DFT results

Q: What does r2SCAN+rVV10 give for W2Nb5 (R-3m)?
A: The density of states within about 0.2 eV of the Fermi level is 0.961 states/eV per atom.

Task: estimate the PBEsol result for HfCa6O8 (Fm-3m).
Answer: formation energy -3.16 eV per atom

Task: estimate the r2SCAN result for CrVO4-type InPO4 (remark: without LO-TO splitting).
Answer: highest zone-center phonon frequency 1110 cm⁻¹

Task: estimate the MACE-MPA-0 (machine-learned potential) result for Ir2PdGa3 (P4/mmm).
Answer: elastic constant C44 47.10 GPa, Poisson's ratio (Hill average) 0.398, longitudinal speed of sound in a polycrystal 4.324 km/s, transverse speed of sound in a polycrystal 1.782 km/s and elastic Debye temperature 246.7 K

Task: estimate the rVV10 result for Ge4S7Te (Pm) (in the unit cell of Hf4S7Te) (remark: without LO-TO splitting).
Answer: highest zone-center phonon frequency 326 cm⁻¹

Task: estimate the PET-OMAD-S (machine-learned potential) result for WTiTa2Si4 (Pmm2).
Answer: shear modulus (Hill average) 55.67 GPa, Young's modulus (Hill average) 151.6 GPa, Poisson's ratio (Hill average) 0.361, longitudinal speed of sound in a polycrystal 5.132 km/s, transverse speed of sound in a polycrystal 2.390 km/s and elastic Debye temperature 324.6 K

Task: estimate the HSE06 result for tetragonal BaNi2As2 (I4/mmm).
Answer: calculated band gap 0.00 eV
When BaNi2As2 (I4/mmm) is measured, the band gap is 0 eV (metallic, no gap).

Task: estimate the HSE06 result for CaBaS2 (R-3m) (biaxially strained by +0.8% in the (0001) plane) (remark: without LO-TO splitting).
Answer: highest zone-center phonon frequency 245 cm⁻¹